{"formula": "monoclinic Ge2Bi2Te5", "sg": "Cm, No. 8", "experiment": "Ge2Bi2Te5 (trigonal, P-3m1): density 7.28 g/cm³ (87 K, calculated from lattice parameters)", "xc": "PBE", "lattice constant a [Å]": 13.86, "lattice constant b [Å]": 6.206, "lattice constant c [Å]": 9.777, "density [g/cm³]": 6.562, "mean distance to the nearest neighbour [Å]": 2.880, "β of the conventional cell [°]": 133.7}
{"formula": "hexagonal Ga3Eu2CaSi3", "sg": "P63/mmc, No. 194", "xc": "PBE+U", "lattice constant a [Å]": 4.179, "lattice constant c [Å]": 27.17}
{"formula": "Cd2HgTe3", "sg": "C222", "case": "+2% biaxial strain in the (001) plane", "xc": "PBE", "lattice constant a [Å]": 6.765, "lattice constant b [Å]": 20.29, "lattice constant c [Å]": 6.457, "density [g/cm³]": 6.058, "mean distance to the nearest neighbour [Å]": 2.883, "shortest distance from Te to its first shell of neighbours [Å]": 2.881}
{"formula": "cubic CdAgMg2", "sg": "Fm-3m, No. 225", "case": "+1% uniaxial strain along [111]", "xc": "PBEsol", "lattice constant a [Å]": 6.719, "density [g/cm³]": 5.888, "mean distance to the nearest neighbour [Å]": 2.901, "shortest distance from Cd to its first shell of neighbours [Å]": 2.903, "longest distance from Cd to its first shell of neighbours [Å]": 2.929, "mean transverse strain [%]": -0.182}
{"formula": "orthorhombic WZr2Ge6", "sg": "C222, No. 21", "xc": "PBEsol", "lattice constant a [Å]": 4.992, "lattice constant b [Å]": 8.712, "lattice constant c [Å]": 6.871, "density [g/cm³]": 8.915, "mean distance to the nearest neighbour [Å]": 2.669, "shortest distance from Ge to its first shell of neighbours [Å]": 2.654}
{"formula": "monoclinic AlGaLi2O4", "sg": "C2/m, No. 12", "case": "+2% biaxial strain in the (001) plane", "xc": "PBE", "lattice constant a [Å]": 9.992, "lattice constant b [Å]": 2.943, "lattice constant c [Å]": 4.974, "density [g/cm³]": 4.041, "mean distance to the nearest neighbour [Å]": 1.985, "shortest distance from Al to its first shell of neighbours [Å]": 1.928}
{"formula": "trigonal PtHfSSe3", "sg": "P3m1, No. 156", "xc": "PBE+D3(BJ)", "lattice constant a [Å]": 3.692, "lattice constant c [Å]": 11.17, "density [g/cm³]": 8.096, "mean distance to the nearest neighbour [Å]": 2.551, "shortest distance from Se to its first shell of neighbours [Å]": 2.508, "longest distance from Se to its first shell of neighbours [Å]": 2.680}
{"formula": "monoclinic V2Y3Lu2O12", "sg": "C2/m, No. 12", "xc": "PBE+U", "lattice constant a [Å]": 12.15, "lattice constant b [Å]": 5.738, "lattice constant c [Å]": 7.261, "β of the conventional cell [°]": 107.9}
{"formula": "hexagonal AuAgCo2", "sg": "P-6m2, No. 187", "case": "+2.25% uniaxial strain along [1-100]", "xc": "PBEsol", "lattice constant a [Å]": 2.750, "lattice constant c [Å]": 17.49, "density [g/cm³]": 12.46, "mean distance to the nearest neighbour [Å]": 2.680, "shortest distance from Co to its first shell of neighbours [Å]": 2.679, "longest distance from Co to its first shell of neighbours [Å]": 2.750}
{"formula": "hexagonal SnNi3Sm2", "sg": "P63/mmc, No. 194", "xc": "PBE", "lattice constant a [Å]": 5.495, "lattice constant c [Å]": 8.330}
{"formula": "CsCdBr3", "sg": "P63/mmc", "experiment": "a = 7.681, c = 6.726 Å, density 4.77 g/cm³ (hexagonal)", "xc": "PBEsol", "lattice constant a [Å]": 7.621, "lattice constant c [Å]": 6.700, "density [g/cm³]": 4.780, "mean distance to the nearest neighbour [Å]": 2.974}
{"formula": "monoclinic Ti3ZrSi3Ge", "sg": "Pm, No. 6", "case": "+0.75% biaxial strain in the (010) plane", "xc": "PBEsol", "lattice constant a [Å]": 5.116, "lattice constant b [Å]": 3.664, "lattice constant c [Å]": 6.689, "density [g/cm³]": 5.188, "mean distance to the nearest neighbour [Å]": 2.528, "shortest distance from Si to its first shell of neighbours [Å]": 2.405}
{"formula": "monoclinic TiGeN2O", "sg": "Cc, No. 9", "xc": "r²SCAN", "lattice constant a [Å]": 9.802, "lattice constant b [Å]": 6.000, "lattice constant c [Å]": 5.244, "density [g/cm³]": 3.543, "mean distance to the nearest neighbour [Å]": 1.801, "β of the conventional cell [°]": 90.13}
{"formula": "monoclinic Mo3WO12", "sg": "Pm, No. 6", "case": "-1% biaxial strain in the (001) plane", "xc": "rev-vdW-DF2", "lattice constant a [Å]": 3.830, "lattice constant b [Å]": 3.684, "lattice constant c [Å]": 14.41, "density [g/cm³]": 5.419, "mean distance to the nearest neighbour [Å]": 1.776, "shortest distance from W to its first shell of neighbours [Å]": 1.710}
{"formula": "hexagonal HfSiC2", "sg": "P63mc, No. 186", "case": "-1.6% biaxial strain in the (0001) plane", "xc": "PBEsol", "lattice constant a [Å]": 3.288, "lattice constant c [Å]": 10.88, "density [g/cm³]": 7.513, "mean distance to the nearest neighbour [Å]": 1.939, "shortest distance from Hf to its first shell of neighbours [Å]": 2.068, "longest distance from Hf to its first shell of neighbours [Å]": 2.230}
{"formula": "tetragonal SnNbPb2O6", "sg": "P4/mmm, No. 123", "xc": "PBE", "lattice constant a [Å]": 4.122, "lattice constant c [Å]": 8.244, "density [g/cm³]": 8.558, "mean distance to the nearest neighbour [Å]": 2.202}
{"formula": "tetragonal V4Fe4Ge7", "sg": "I4/mmm, No. 139", "xc": "PBE", "lattice constant a [Å]": 12.87, "lattice constant c [Å]": 4.931}
{"formula": "8H-ZnS", "experiment": "a = 3.82, c = 24.96 Å (8H); ZnS (α, P63mc): density 3.98 g/cm³ (300 K)", "xc": "PBEsol", "lattice constant a [Å]": 3.788, "lattice constant c [Å]": 24.77, "density [g/cm³]": 4.206, "mean distance to the nearest neighbour [Å]": 2.320}
{"formula": "WMo2N3", "sg": "P-3m1", "xc": "PBEsol", "lattice constant a [Å]": 2.833, "lattice constant c [Å]": 17.03, "density [g/cm³]": 11.72, "mean distance to the nearest neighbour [Å]": 2.160}
{"formula": "monoclinic AlIn3B2N6", "sg": "Cm, No. 8", "case": "at 10 GPa", "xc": "r²SCAN", "lattice constant a [Å]": 11.91, "lattice constant b [Å]": 3.073, "lattice constant c [Å]": 7.150, "density [g/cm³]": 6.250, "mean distance to the nearest neighbour [Å]": 1.723, "shortest distance from N to its first shell of neighbours [Å]": 1.485}
{"formula": "HfSe2", "sg": "P-3m1", "case": "at 2 GPa", "experiment": "HfSe2 (P-3m1) at ambient pressure: density 7.46 g/cm³; HfSe2 (hexagonal, P-3m1) at ambient pressure: a = 3.75 Å", "xc": "PBE+D3(BJ)", "lattice constant a [Å]": 3.677, "lattice constant c [Å]": 5.913, "density [g/cm³]": 8.068, "mean distance to the nearest neighbour [Å]": 2.656, "mean distance from the Hf site to its 6 nearest neighbours [Å]": 2.656}
{"formula": "orthorhombic AlMo2N3", "sg": "Immm, No. 71", "case": "at 8 GPa", "xc": "PBEsol", "lattice constant a [Å]": 2.808, "lattice constant b [Å]": 4.109, "lattice constant c [Å]": 9.457, "density [g/cm³]": 7.941, "mean distance to the nearest neighbour [Å]": 2.011, "mean distance from the Mo site to its 6 nearest neighbours [Å]": 2.163}
{"formula": "tetragonal SnSi4Ge5", "sg": "I-4m2, No. 119", "case": "-1.5% biaxial strain in the (001) plane", "xc": "PBE", "lattice constant a [Å]": 3.979, "lattice constant c [Å]": 28.91, "density [g/cm³]": 4.312, "mean distance to the nearest neighbour [Å]": 2.441, "shortest distance from Sn to its first shell of neighbours [Å]": 2.603, "longest distance from Sn to its first shell of neighbours [Å]": 2.603}
{"formula": "tetragonal GaPd5As", "sg": "P4/mmm, No. 123", "experiment": "a = 3.949, c = 6.876 Å (tetragonal)", "xc": "PBEsol", "lattice constant a [Å]": 3.933, "lattice constant c [Å]": 6.837, "density [g/cm³]": 10.63, "mean distance to the nearest neighbour [Å]": 2.554, "shortest distance from Ga to its first shell of neighbours [Å]": 2.739, "longest distance from Ga to its first shell of neighbours [Å]": 2.781}
{"formula": "tetragonal ReCaBa2S6", "sg": "I4/m, No. 87", "case": "-2% uniaxial strain along [001]", "xc": "PBEsol", "lattice constant a [Å]": 6.902, "lattice constant c [Å]": 9.976, "density [g/cm³]": 4.845, "mean distance to the nearest neighbour [Å]": 2.534, "shortest distance from S to its first shell of neighbours [Å]": 2.339, "longest distance from S to its first shell of neighbours [Å]": 2.342}
{"formula": "paraelectric hexagonal MnYO3", "sg": "P63/mmc, No. 194", "case": "no spin", "experiment": "MnYO3 (hexagonal, P63cm): density 5.14 g/cm³ (single crystal)", "xc": "PBEsol", "lattice constant a [Å]": 3.352, "lattice constant c [Å]": 12.00, "density [g/cm³]": 5.456, "mean distance to the nearest neighbour [Å]": 1.979}
{"formula": "orthorhombic SiGe", "sg": "Pmma, No. 51", "xc": "PBEsol", "lattice constant a [Å]": 3.925, "lattice constant b [Å]": 3.934, "lattice constant c [Å]": 5.555, "density [g/cm³]": 3.900, "mean distance to the nearest neighbour [Å]": 2.388}
{"formula": "tetragonal InS", "sg": "I4/mcm, No. 140", "case": "+0.75% uniaxial strain along [110]", "experiment": "unstrained InS (orthorhombic, Pnnm): density 5.2 g/cm³ (298 K)", "xc": "r²SCAN", "lattice constant a [Å]": 7.893, "lattice constant c [Å]": 6.605, "density [g/cm³]": 4.742, "mean distance to the nearest neighbour [Å]": 2.696, "shortest distance from S to its first shell of neighbours [Å]": 2.494, "longest distance from S to its first shell of neighbours [Å]": 2.495}
{"formula": "trigonal Zr3CN2", "sg": "P-3m1, No. 164", "case": "+2% biaxial strain in the (0001) plane", "xc": "PBEsol", "lattice constant a [Å]": 3.319, "lattice constant c [Å]": 7.840, "density [g/cm³]": 6.963, "mean distance to the nearest neighbour [Å]": 2.304, "shortest distance from Zr to its first shell of neighbours [Å]": 2.293, "longest distance from Zr to its first shell of neighbours [Å]": 2.352}
{"formula": "Hg2ZnTe3", "sg": "I-4m2", "xc": "PBEsol", "lattice constant a [Å]": 4.495, "lattice constant c [Å]": 19.16, "density [g/cm³]": 7.285, "mean distance to the nearest neighbour [Å]": 2.732}
{"formula": "Ni4SiGe3", "sg": "Pm", "case": "+0.5% uniaxial strain along [100]", "xc": "PBE", "lattice constant a [Å]": 5.385, "lattice constant b [Å]": 3.427, "lattice constant c [Å]": 5.800, "density [g/cm³]": 7.457, "mean distance to the nearest neighbour [Å]": 2.341, "shortest distance from Ge to its first shell of neighbours [Å]": 2.349}
{"formula": "monoclinic Ge2In2STe4", "sg": "Cm, No. 8", "case": "at 8 GPa", "xc": "r²SCAN", "lattice constant a [Å]": 12.56, "lattice constant b [Å]": 5.677, "lattice constant c [Å]": 8.738, "density [g/cm³]": 6.893, "mean distance to the nearest neighbour [Å]": 2.686, "shortest distance from S to its first shell of neighbours [Å]": 2.531}